Calculated properties

- KAlTe2 (space group P4_2/m): evGW0@PBEsol computed Eg^dir 4.028 eV
- Fe2Co4AlSi (space group P4/nmm): DFT-PBEsol net magnetization 1.3 μB per atom; vs experimental value: Co2FeAl0.5Si0.5 (alloy, Heusler, Fm-3m): saturation moment per atom = 1.38 μB (epitaxial film, SQUID magnetometry)
- TlAlPo2 (space group I4/mcm): DFT-PBEsol elastic stiffness constant C44 19.76 GPa, median optical transition energy 2.727 eV, Hill-averaged Poisson ratio 0.269, isotropic aggregate VP 2.393 km s⁻¹, shear sound speed (polycrystalline) 1.346 km s⁻¹, Debye temperature from elastic constants 141.1 K
- TiTaSnS6 (space group Cm): r2SCAN+rVV10 E_form -1.1 eV per atom
- Ag3SiTe4 (space group I-42m): PET-OMat-S (machine-learned potential) Voigt–Reuss–Hill shear modulus 10.18 GPa, Hill-averaged Young's modulus 28.24 GPa, elastic stiffness constant C11 49.53 GPa, elastic stiffness constant C12 37.59 GPa, elastic stiffness constant C13 37.20 GPa, elastic stiffness constant C33 51.63 GPa
- Mg3Al2O6 (space group R3m): DFT-r2SCAN elastic stiffness constant C13 98.91 GPa, elastic stiffness constant C33 296.6 GPa, elastic stiffness constant C44 57.78 GPa, Hill-averaged Poisson ratio 0.341, isotropic aggregate VP 8.762 km s⁻¹, shear sound speed (polycrystalline) 4.305 km s⁻¹
- Li2GeTe3 (space group P1): DFT-PBEsol average volume per atom 27 Å3/atom
- Ta2Nb2Ru5 (space group Immm): HSE12 average volume per atom 15 Å3/atom
- TiCuAl (space group Imma): MACE-MPA-0 (machine-learned potential) average volume per atom 15 Å3/atom
- Nb3Co2Rh (space group Cm), at 3 GPa: DFT-PBEsol average volume per atom 14 Å3/atom
- Cr2Ni2AgAu3 (space group Fmmm): rVV10 (remark: doubtful: it includes the strain energy of another functional's geometry) E_form 0.2 eV per atom
- CsCl3 (space group R-3m): DD-r2SCANH computed Eg^dir 6.768 eV
- Y5CN4 (space group I4/m): DFT-PBEsol density 5.830 g/cm³, mean nearest-neighbour distance 2.400 Å, lattice constant a 7.760 Å, c 4.849 Å, mean distance between the yttrium site and the 6 closest atoms 2.444 Å
- RbRuSe2 (space group C2/c), at 1.5 GPa: DFT-r2SCAN average volume per atom 27 Å3/atom
- TiPd4Ge3 (space group I4/mmm): PET-OMat-S (machine-learned potential) min. optical phonon freq. at Γ (imag. as negative) -57.56 cm⁻¹
- Ti2GaC (space group R3m): DFT-PBEsol bulk modulus K 149 GPa
- SrAg2Se2 (space group C2/c): DFT-HSE06 computed Eg 1.6 eV
- Gd2S3-type Y2O3 (space group Pnma), at 5 GPa: DFT-HSE06 longest O bond length in the first coordination shell 2.611 Å, ΔV/V -3.028 %
- Ti2Nb3Ru5 (space group P4/mmm), at p = 10 GPa: DFT-PBEsol electronic density of states near the Fermi level (within about 0.2 eV) 0.876 states/eV per atom
- Pd5SnP (space group P4/mmm): vdW-DF3-opt2 electronic density of states near the Fermi level (within about 0.2 eV) 0.455 states/eV per atom
- FePd4In5 (space group P4/mmm): DFT-PBEsol density 10.44 g/cm³, mean nearest-neighbour distance 2.785 Å, lattice constant a 3.203 Å, c 16.37 Å, mean distance between the iron site and the 8 closest atoms 2.733 Å
- Cr2NiSn3 (space group Cmmm): DFT-r2SCAN (remark: doubtful: the cell is unstable against strain in DFT) bulk modulus K 87 GPa
- MgCd3S3Te (space group P3m1): PET-OMat-S (machine-learned potential) (remark: without LO-TO splitting) highest phonon wavenumber at q = 0 (without LO–TO splitting) 337 cm⁻¹
- C4H2N2O4 (space group P2_1/c), at p = 4.5 GPa: SevenNet-0+D3(BJ) (machine-learned potential) average volume per atom 9 Å3/atom; vs experimental value: C4H2N2O4 (P21/c) at ambient pressure: volume = 10.12 Å³/atom (293 K, diffraction)